Crystal; Space group; Case; Theory; Remark; Result; expt.
Li2IrReO6; R-3; -; HSE06@PBE; -; calculated band gap Eg 1.22 eV; -
ordered W0.5Mo0.5B2; #160; -; LDA; -; E_form -0.44 eV per atom; -
LiNH2O3; #14; -; r²SCAN; doubtful; CBM effective mass 7.44 m_0; -
Mg2CdZnO4; #156; neutral magnesium-on-cadmium antisite defect, 32-atom cell; GGA-PBEsol; -; "calculated largest gap near EF 1.340 eV; calculated E_LUMO − E_HOMO 1.340 eV"; -
galena (PbS); Fm-3m; Te substituting for S, 1 in 16; LDA; doubtful: it includes the strain energy of another functional's geometry; substitution energy E_sub 0.94 eV; -
NaLi5Cl4Br2; #12; -; LDA; -; volume per atom 17.7 Å3/atom; -
BaZrAl4Si4; #10; -; vdW-DF-C09; -; volume per atom 20.8 Å3/atom; -
ordered Sn0.125Si0.375Ge0.5; #38; arsenic atom occupying a germanium lattice site (next to 2 Si and 2 Sn), 1 in 16; LDA; -; calculated E_LUMO − E_HOMO 0.000 eV; -
NbV2Si6; #21; -; PET-OMAD-S (machine-learned potential); -; volume per atom 13.1 Å3/atom; -
K5AuAs2; P63/mmc; Ge substituting for As, 1 in 8; GGA-PBEsol; -; "length of lattice vector a 5.696 Å; unit-cell edge length c 19.26 Å; average distance from the dopant atom to the nearest neighboring atom 2.461 Å; lattice volume change on a per-atom basis 0.911 %"; -
NaIO2F2; #63; mercury atom occupying a sodium lattice site, 1 in 4; WC; -; "calculated largest gap near EF 2.275 eV; calculated E_LUMO − E_HOMO 0.133 eV"; -
orthorhombic perovskite scandium aluminate; -; (001) surface plane, 9.8 Å film; GGA-PBE; -; VBM depth below vacuum 6.47 eV; -
delta-CdI2O6; -; 2D form, 2 layers; LDA; -; VBM depth below vacuum 6.36 eV; -
B20 manganese monosilicide; -; -; r²SCAN; -; "D(E) averaged from about 0.4 eV below to about 0.4 eV above EF 0.382 states/eV per atom; DOS spin polarization near EF -29.74 %; maximum atom-resolved spin moment 2.276 Bohr magnetons"; ordered moment 0.4 μB (cubic B20, for Mn, helimagnetic ordered state)
α-tin monoselenide; -; 2D form, 3 layers; HSE06@PBE; -; VBM depth below vacuum 4.62 eV; SnSe (orthorhombic (GeS-type, Pnma)): ionisation energy 4.92 eV ((100) face, XPS secondary cut-off)
MgYAg; P-62m; (10-10) surface, 13.1 Å film; GGA-PBEsol; -; surface formation energy 1.26 J m-2; -
PaC2 (protactinium dicarbide); -; (001)-oriented slab, about 9 Å thick; r²SCAN; -; calculated band gap Eg 0.00 eV; -
ZrTiH4; C2/m; neutral Ti vacancy, 24-atom cell, from the pure elements; r²SCAN; -; formation energy E_f 2.47 eV; -
Ba3Mg2ZnB3O9F3; #146; -; GGA-PBE; -; CBM effective mass 0.50 m_0; -
Na6PbO5; I4mm; (100) surface, 11.7 Å film; GGA-PBE; -; EA 3.45 eV; -
PbSn4SeTe4; #139; -; PET-OMat-S (machine-learned potential); -; bulk modulus 40 GPa; -
Hf2NbCN2; #156; neutral carbon interstitial, 24-atom cell, from the pure elements; MACE-MPA-0 (machine-learned potential); -; formation energy E_f 4.13 eV; -
BN (boron nitride); #187; 2D form, 3 layers; rVV10; -; "mean NN distance 1.456 Å; vertical distance between the top and bottom atoms 6.657 Å; average interlayer spacing 3.328 Å"; -
HfTiS2Se2; P2/m; neutral Ti interstitial, 24-atom cell; PBE+D3(BJ); -; D(E) averaged from about 0.4 eV below to about 0.4 eV above EF 0.443 states/eV per atom; -